Simulation summary

r²SCAN predicts that Mg5Ag2In [I4/mcm, no. 140] has a plasma frequency of 5.02 eV, a root-mean-square Fermi velocity of 8.23 ×10⁵ m/s, a ρ·λ of 17.2 ×10⁻¹⁶ Ω m², a minimum unscreened plasma frequency of 5.02 eV, a maximum plasma frequency of 5.03 eV and a ρλ product along the best axis of 17.1 ×10⁻¹⁶ Ω m².

r²SCAN+rVV10 gives Na2LaAcSe4 [P2/m] an electron DOS mass mde of 0.79 m_e, an effective conduction band density of states (300 K) of 1.8e+19 cm⁻³, an energy offset of the second conduction band from the first of 0.06 eV, an effective mass of holes of 1.4 m_e, a valence-band density-of-states effective mass of 4.1 m_e and a valence-band effective DOS at 300 K of 2.1e+20 cm⁻³.

r²SCAN predicts that YNi2Ga3 [P6/mmm, no. 191] has an Im ε_inter at ħω = 3 eV of 14 and an Im ε_inter at ħω = 5 eV of 8.3.

r²SCAN predicts that Ca5AgZn4 [P4/mmm, no. 123] (remark: metallic, and in good metals electrons carry most of the heat) has a K/μ of 1.70, a longitudinal speed of sound of 4.16 km/s, a vt of 2.39 km/s, a vm of 2.65 km/s, a Debye temperature of 272 K and a glass limit of κ_lat of 0.59 W m-1 K-1.

r²SCAN gives PtPb2 [I4/mcm, no. 140] an orbital-resolved DOS at EF for Pt 5d (eV⁻¹ per Pt atom) of 0.36, an orbital-resolved DOS at EF for Pb 6s (eV⁻¹ per Pb atom) of 0.11 and an orbital-resolved DOS at EF for Pb 6p (eV⁻¹ per Pb atom) of 0.37.

r²SCAN gives Pd4PtAgAu2 [P4/mmm, no. 123] a dNN(Pd–Au) of 2.79 angstrom, a dNN(Pd–Pt) of 2.79 angstrom and a dNN(Ag–Au) of 2.83 angstrom.

r²SCAN+rVV10 predicts that LaY2In3Te6 [C2/m] has an elastic stiffness C11 of 58.5 GPa, an elastic stiffness C12 of 15.2 GPa, an elastic stiffness C13 of 23.2 GPa, an elastic stiffness C22 of 58.2 GPa, an elastic stiffness C23 of 22.9 GPa and an elastic stiffness C33 of 54.2 GPa.

r²SCAN predicts that Pd3Cu12Au [P4/mmm] has a calculated band gap of 0.00 eV.

r²SCAN gives Pt3AuO6 [Cmmm, no. 65] an E_f of -0.46 eV/atom.

r²SCAN predicts that SrCu(SeO3)2 [C2/c, no. 15] has an effective hole mass parallel to b of 26 m_e.

Experiment gives FeAs (Pnma) a bulk modulus of 113.5 GPa (orthorhombic MnP-type, powder, 300 K, x-ray diffraction in diamond anvil cell). r²SCAN gives MnP-type FeAs a logarithmic volume derivative of the magnetic moment of 2.16 and a hydrostatic bulk modulus of 92.8 GPa.

r²SCAN gives ScHfPd2 [P4/mmm, no. 123] a real part of the relative permittivity at 633 nm of -6.5 and an optical dielectric constant (imaginary part, 633 nm) of 6.9.

r²SCAN predicts that MgCo6Ge6 [P6/mmm, no. 191] (remark: metallic, and in good metals electrons carry most of the heat) has a K/μ of 1.73, a longitudinal speed of sound of 6.19 km/s, a vt of 3.54 km/s, a vm of 3.93 km/s, a Debye temperature of 501 K and a glass limit of κ_lat of 1.4 W m-1 K-1.

r²SCAN predicts that NaAl2O2(PO4) [C2/c, no. 15] has an E_f of -2.86 eV/atom.

r²SCAN predicts that Ta4GeC2S [P-6m2, no. 187] has a mean Bader atomic volume of tantalum of 12.5 Å3, a mean Bader atomic volume of germanium of 19.6 Å3, a mean Bader atomic volume of carbon of 11.5 Å3 and a mean Bader atomic volume of sulfur of 18.5 Å3.

r²SCAN predicts that NiCuAs [P4/nmm, no. 129] has an E_f of -0.13 eV/atom.

r²SCAN+rVV10 predicts that InRuF6 [C2/m, no. 12] has a F 2p PDOS per atom integrated over occupied states of 5.5 and a normalized first moment of the occupied F 2p projected density of states about the VBM of -5.37 eV.

r²SCAN gives Ba2Pt6AsP [R-3m, no. 166] an electric field gradient Vzz at Ba of -7.07 ×10²¹ V/m², a η of the EFG at Ba of 0.00, an unsigned quadrupole coupling constant (QCC) of Ba of 40.4 MHz, a highest-frequency Ba NQR line of 20.2 MHz, an electric field gradient Vzz at As of -1.35 ×10²¹ V/m² and a η of the EFG at As of 0.00.

r²SCAN predicts that HfTi3N4 [Cmmm, no. 65] has a Hf 5d PDOS per atom integrated over occupied states of 2.3, a Hf 5d-band center vs. EF (occupied states) of -5.16 eV, a Ti 3d PDOS per atom integrated over occupied states of 2.5, a Ti 3d-band center vs. EF (occupied states) of -3.85 eV, a N 2p PDOS per atom integrated over occupied states of 4.2 and a N 2p-band center vs. EF (occupied states) of -5.57 eV.

r²SCAN gives Mg4AgZn3 [R-3m, no. 166] an Im ε_inter at ħω = 0.5 eV of 45, an Im ε_inter at ħω = 0.75 eV of 35, an Im ε_inter at ħω = 1 eV of 47, an Im ε_inter at ħω = 1.25 eV of 74, an Im ε_inter at ħω = 1.5 eV of 33 and an Im ε_inter at ħω = 2 eV of 10.

r²SCAN gives DyNiZn [P-62m] a plasma frequency of 3.84 eV, a root-mean-square Fermi velocity of 3.68 ×10⁵ m/s, a ρ·λ of 13.5 ×10⁻¹⁶ Ω m², a minimum unscreened plasma frequency of 3.25 eV, a maximum plasma frequency of 4.81 eV and a ρλ product along the best axis of 8.65 ×10⁻¹⁶ Ω m².

r²SCAN gives YNi2Cu10 [Fmmm, no. 69] an abs. cross section per particle volume (small sphere in water, 400–700 nm) of 18 μm²/μm³ and an abs. cross section per particle volume (small sphere in water, 700–1350 nm) of 4.2 μm²/μm³.

r²SCAN predicts that BaNi2Zn [Pmma, no. 51] has a Ba 5p PDOS per atom integrated over occupied states of 6.0, a Ba 5p-band center vs. EF (occupied states) of -13.87 eV, a Ni 3d PDOS per atom integrated over occupied states of 9.0, a Ni 3d-band center vs. EF (occupied states) of -1.66 eV, a Zn 3d PDOS per atom integrated over occupied states of 10 and a Zn 3d-band center vs. EF (occupied states) of -7.37 eV.

r²SCAN+U predicts that Sr2CrMoO6 [C2/m, no. 12] has an average spin moment per Cr atom including induced moments of 3 Bohr magnetons and an average spin moment per Mo atom including induced moments of 1 Bohr magnetons.